DFT results

monoclinic Al2 Ga1 Mo1 Sc2 (C2/m), +3.6% shear deformation between [010] and [100] by HSE06 hybrid DFT → mean density of states in a window of roughly ±0.2 eV centred on EF 0.519 states/eV per atom, E_strained − E_unstrained 6.346 meV atom⁻¹, shear stress 3.181 GPa
tetragonal Mg1 Nb2 Ni3 (P4/mmm), +1.6% biaxial strain parallel to (001) by GGA-PBEsol → mean density of states in a window of roughly ±0.2 eV centred on EF 0.780 states/eV per atom, E_strained − E_unstrained 4.962 meV atom⁻¹, mean in-plane stress (negative in compression) 3.205 GPa
tetragonal Mo1 Ni2 Ru1 (I4/mmm) by rev-vdW-DF2 → mean density of states in a window of roughly ±0.2 eV centred on EF 1.329 states/eV per atom, mean magnitude of the group velocity on the Fermi surface 2.579 10⁵ m/s
PdNiGeSi (Pmc21) by HSE06 hybrid DFT → mean density of states in a window of roughly ±0.2 eV centred on EF 0.195 states/eV per atom
Pd5Ag3 (Cmmm) by r2SCAN meta-GGA → mean density of states in a window of roughly ±0.2 eV centred on EF 0.740 states/eV per atom
monoclinic Ge1 Pt4 Si3 (Pm), under uniaxial strain of -1% in the [001] direction by r2SCAN+rVV10 → mean density of states in a window of roughly ±0.2 eV centred on EF 0.218 states/eV per atom, E_strained − E_unstrained 0.904 meV atom⁻¹, uniaxial stress σ (positive in tension) -1.937 GPa
rhombohedral Ni1 Pt1 (R-3m), -0.5% biaxial strain parallel to (11-20) by optB86b-vdW → mean density of states in a window of roughly ±0.2 eV centred on EF 1.497 states/eV per atom, mean magnitude of the group velocity on the Fermi surface 3.246 10⁵ m/s, spin polarization ratio near the Fermi energy -62.30 %, largest single-site spin moment (m_max) 0.746 μB [measured: unstrained Ni0.5Pt0.5 (alloy, Fm-3m): ordered moment 0.28 μB (for Ni, magnetic diffuse neutron scattering)]
rhombohedral Sb1 Sc2 Se1 (R-3m) by SCAN → mean density of states in a window of roughly ±0.2 eV centred on EF 0.473 states/eV per atom, mean magnitude of the group velocity on the Fermi surface 5.024 10⁵ m/s
tetragonal Al1 Co2 Ni1 Pt2 (P4mm) by TPSS → mean density of states in a window of roughly ±0.2 eV centred on EF 0.964 states/eV per atom, spin polarization ratio near the Fermi energy -46.86 %, largest single-site spin moment (m_max) 1.903 μB
cubic C1 Cd1 Sc3 (Pm-3m) by GGA-PBEsol → mean density of states in a window of roughly ±0.2 eV centred on EF 1.371 states/eV per atom, Voigt–Reuss–Hill shear modulus 50.46 GPa, Young's modulus (Voigt–Reuss–Hill average) 129.5 GPa, C11 143.4 GPa, C12 77.64 GPa, C44 67.23 GPa
2H-NbSe2 by GFN1-xTB (tight binding) → mean density of states in a window of roughly ±0.2 eV centred on EF 1.508 states/eV per atom
cubic Ga1 Mg3 (Pm-3m) by r2SCAN meta-GGA → mean density of states in a window of roughly ±0.2 eV centred on EF 0.363 states/eV per atom, mean magnitude of the group velocity on the Fermi surface 10.44 10⁵ m/s, direction-averaged Drude plasma frequency 7.849 eV, product of resistivity and electron mean free path, averaged over directions 9.238 10⁻¹⁶ Ω m²
tetragonal Au1 In1 Pd2 (P4/mmm) by TPSS → mean density of states in a window of roughly ±0.2 eV centred on EF 0.193 states/eV per atom, mean magnitude of the group velocity on the Fermi surface 6.279 10⁵ m/s
tetragonal Mo2 Nb1 Ta3 (P4/mmm) by optB88-vdW → mean density of states in a window of roughly ±0.2 eV centred on EF 0.972 states/eV per atom
tetragonal Al3 Cu1 Fe2 (P4/mmm) by WC → mean density of states in a window of roughly ±0.2 eV centred on EF 0.818 states/eV per atom, spin polarization ratio near the Fermi energy -13.33 %, largest single-site spin moment (m_max) 0.090 μB
2Ha-TaSe2, +3.38% shear deformation between [1-100] and [0001] by HSE06+D3(BJ) → mean density of states in a window of roughly ±0.2 eV centred on EF 0.645 states/eV per atom, E_strained − E_unstrained 0.976 meV atom⁻¹, shear stress 0.431 GPa